First-principles data

According to DFT (r2SCAN), AgLu23SrBa11O48 (P1) has a V/N of 14.9 Å³/atom.

At the r2SCAN+U level, karrooite (MgTi2O5) (Cmcm) shows a V/N of 11.4 Å³/atom. When it is measured, the volume is 11.37 Å³/atom (diffraction).

At the r2SCAN+rVV10 level, TaS3 (C2/m) shows a V/N of 19.1 Å³/atom. When TaS3 (P21/m) is measured, the volume is 18.55 Å³/atom (293 K, diffraction).

According to DFT (r2SCAN), indium tantalate (InTaO4) (P4/m) has a V/N of 15.9 Å³/atom. In the lab, InTaO4 (P2/c) shows a volume of 11.98 Å³/atom (diffraction).